Calculations on Cr3GaP (No. 221) with SevenNet-0 (machine-learned potential) yield an average volume per atom of 15 Å^3/atom. With PBEsol, we obtain for ZrC (P63/mmc) (started as NiAs type) an average volume per atom of 13 Å^3/atom. In the lab, ZrC (Fm-3m) shows a volume of 12.98 Å³/atom (298 K, diffraction).